DFT (r2SCAN) run on monoclinic FeNi3Ge4 in Pm finished: mean atomic volume = 13 Å³ per atom
r²SCAN+rVV10 run on trigonal Ni2GeTe5 in P-3m1 finished: mean atomic volume = 24 Å³ per atom
DFT (r2SCAN) run on orthorhombic SrIr5Ge3 in Cmcm finished: mean atomic volume = 18 Å³ per atom
DFT (r2SCAN) run on triclinic Zn3MoO5 in P1 finished: mean atomic volume = 11 Å³ per atom
r²SCAN+rVV10 run on InSi2Sb in I4/mmm finished: mean atomic volume = 26 Å³ per atom
r²SCAN+U+rVV10 run on monoclinic FeTa3O6F6 in P2_1/c finished: mean atomic volume = 14 Å³ per atom
DFT (r2SCAN) run on monoclinic Hg2ZnSe2I2 in C2 finished: mean atomic volume = 33 Å³ per atom
DFT (r2SCAN) run on tetragonal La2PtGe2 in I4_1md, nonmagnetic calculation finished: mean atomic volume = 25 Å³ per atom
r²SCAN+U run on orthorhombic Eu2MoO4 in Pbca finished: mean atomic volume = 14 Å³ per atom
r²SCAN+U run on tetragonal Mn5CrO6 in P4_2/mmc finished: mean atomic volume = 13 Å³ per atom
DFT (r2SCAN) run on tetragonal GeRuSiO6 in P4_2nm finished: mean atomic volume = 9 Å³ per atom
r²SCAN+rVV10 run on monoclinic SnW2Se6 in C2/m finished: mean atomic volume = 23 Å³ per atom
r²SCAN+U run on monoclinic Mn3WO6 in Pc finished: mean atomic volume = 11 Å³ per atom; vs expt.: Mn3WO6 (R-3): volume 11.96 Å³/atom (diffraction)
DFT (r2SCAN) run on orthorhombic NiPd11Tl4H3 in Pmmm finished: mean atomic volume = 14 Å³ per atom
DFT (r2SCAN) run on LiSiBO4 in I-4 finished: mean atomic volume = 9 Å³ per atom; vs expt.: volume 9.29 Å³/atom (diffraction)
DFT (r2SCAN) run on orthorhombic K3Al2Bi3 in Cmcm, nonmagnetic calculation finished: mean atomic volume = 35 Å³ per atom